According to DFT (PBEsol), Ti2MoGa2 (P4/mbm) has a V/N of 15 Å³/atom.
According to PET-MAD-S 1.6+D3(BJ) (machine-learned potential), vanadium(V) oxide (P-1) has a V/N of 13 Å³/atom. When V2O5 (Pmmn) is measured, the volume is 12.91 Å³/atom (diffraction).
At the DFT-LDA level, PbHg3Te4 (P-43m) shows a V/N of 36 Å³/atom.
According to PET-OMat-S (machine-learned potential), Ba2InP2 (Cmc21) has a V/N of 33 Å³/atom.